First-principles data

Within PET-MAD-S 1.6 (machine-learned potential), tetragonal PtWZr₆ [I4/mmm] (-2.4% uniaxial strain along [110], other dimensions held) (remark: without LO-TO splitting) is found to have a highest zone-center phonon of 204 cm⁻¹.
trigonal Ba₂MgO₃ [P3̄m1] was studied in rigid-ion Morse (force field) (remark: without LO-TO splitting), where its highest zone-center phonon equals 518 cm⁻¹.
tetragonal Bi₂Cu₂O₂SSe [P4mm] was studied in r2SCAN+rVV10 (remark: without LO-TO splitting), where its highest zone-center phonon equals 437 cm⁻¹.
Within SevenNet-0 (machine-learned potential), monoclinic La₃Na₃S₃SeTe₂ [Cm] (remark: without LO-TO splitting) is found to have a highest zone-center phonon of 200 cm⁻¹.
trigonal AgCu₂Ru [P3m1] was studied in PBEsol (remark: without LO-TO splitting), where its highest zone-center phonon equals 248 cm⁻¹.
cubic AsPdSc [F4̄3m] was studied in r2SCAN (remark: without LO-TO splitting), where its highest zone-center phonon equals 230 cm⁻¹.
orthorhombic GaHfMgZn [Pmmm] (+0.75% biaxial strain in the (010) plane) was studied in PBEsol (remark: without LO-TO splitting), where its highest zone-center phonon equals 292 cm⁻¹.
orthorhombic PdTa₅ [Cmmm] was studied in MACE-MPA-0 (machine-learned potential) (remark: without LO-TO splitting), where its highest zone-center phonon equals 158 cm⁻¹.
tetragonal Cs₂I₆Po [I4/m] was studied in PBEsol (remark: without LO-TO splitting), where its highest zone-center phonon equals 140 cm⁻¹.
Within PET-MAD-S 1.6+D3(BJ) (machine-learned potential), trigonal AsClSe [P3m1] (+1.5% biaxial strain in the (0001) plane) (remark: without LO-TO splitting) is found to have a highest zone-center phonon of 271 cm⁻¹.
Within HISS, cubic BN (+2.4% uniaxial strain along [001]) (remark: without LO-TO splitting) is found to have a highest zone-center phonon of 1097 cm⁻¹. Measurements on unstrained BN (F-43m) find a highest zone-centre phonon of 1054 cm⁻¹.
monoclinic BrC₃N [P2₁/m] (at 2 GPa) was studied in PET-MAD-S 1.6+D3(BJ) (machine-learned potential) (remark: without LO-TO splitting), where its highest zone-center phonon equals 2313 cm⁻¹.
Within r2SCAN, cubic CdF₆MgRb₂ [Fm3̄m] (+2.25% biaxial strain in the (001) plane) (remark: without LO-TO splitting) is found to have a highest zone-center phonon of 481 cm⁻¹.
Ni4Au [C2/m] was studied in r2SCAN (remark: without LO-TO splitting), where its highest zone-center phonon equals 280 cm⁻¹.
cubic AlNi₂Si [Fm3̄m] (on the lattice of Ru2AlSi) was studied in PBEsol (remark: without LO-TO splitting), where its highest zone-center phonon equals 264 cm⁻¹.
Heusler Co₂GaTi (+4.5% biaxial strain in the (001) plane, other dimensions held) was studied in PBEsol (remark: without LO-TO splitting), where its highest zone-center phonon equals 247 cm⁻¹.
Within PET-OMAD-S (machine-learned potential), trigonal Cu₃NaSSe [P3m1] (remark: without LO-TO splitting) is found to have a highest zone-center phonon of 414 cm⁻¹.
Within PBEsol, orthorhombic GaGe₄Mn₄Zn₃ [Amm2] (remark: without LO-TO splitting) is found to have a highest zone-center phonon of 282 cm⁻¹.
tetragonal Cd₃S₂Te [I4̄m2] was studied in r2SCAN (remark: without LO-TO splitting), where its highest zone-center phonon equals 267 cm⁻¹.
Zr3In [P63/mmc] was studied in HSE06 (remark: without LO-TO splitting), where its highest zone-center phonon equals 208 cm⁻¹.
Within PBEsol, Sn2Pt2S7Te [Cm] (+5.4% shear strain between [001] and [010]) (remark: without LO-TO splitting) is found to have a highest zone-center phonon of 334 cm⁻¹.
AlIn2AuO6 [P-1] was studied in HSE06 (remark: without LO-TO splitting), where its highest zone-center phonon equals 723 cm⁻¹.
Within PBEsol, orthorhombic AsBi₂Mg₄O₁₂P [Amm2] (at 1.5 GPa) (remark: without LO-TO splitting) is found to have a highest zone-center phonon of 1096 cm⁻¹.
Within r2SCAN+D3(BJ), monoclinic BrGa₂ITe₂ [Cm] (on the lattice of Al2Te2BrI) (remark: without LO-TO splitting) is found to have a highest zone-center phonon of 289 cm⁻¹.